Eu2PBr (R-3m): calculated and measured properties

Lattice constant a: calculated: DFT (PBEsol) 4.195 Å | measured: 4.385 Å (anti-NaFeO2 type)
Lattice constant c: calculated: DFT (PBEsol) 20.91 Å | measured: 21.9 Å (anti-NaFeO2 type)
Volume: calculated: SevenNet-0 (machine-learned potential) 29.6 Å³/atom; DFT (PBEsol) 26.54 Å³/atom; r2SCAN meta-GGA 28.79 Å³/atom; PET-OMat-S (machine-learned potential) 29.43 Å³/atom; r²SCAN+rVV10 28.32 Å³/atom; MACE-MPA-0 (machine-learned potential) 29.57 Å³/atom | measured: 30.39 Å³/atom (diffraction)